Computed values

crystal	space group	case	functional	remark	result	expt.
ZnMg$_{4}$S$_{5}$	R3m	-	PET-MAD-S 1.6 (machine-learned potential)	-	average volume per atom 22.0 A^3/atom	-
MgFeF6	R-3	+0.8% biaxial strain in the (0001) plane	r2SCAN meta-GGA	without LO-TO splitting	ω$_{max}$(Γ) 616 cm⁻¹	-
Sn$_{3}$SSe$_{5}$	R3	-	RS-DDH	-	computed E$_{g}$^dir 1.587 eV	Sn3SSe5 (alloy, P-3m1): optical gap 1.41 eV (300 K, piezoreflectance)
Cu2CdZrS2Se2	Fmm2	-	SevenNet-0 (machine-learned potential)	without LO-TO splitting	ω$_{max}$(Γ) 332 cm⁻¹	-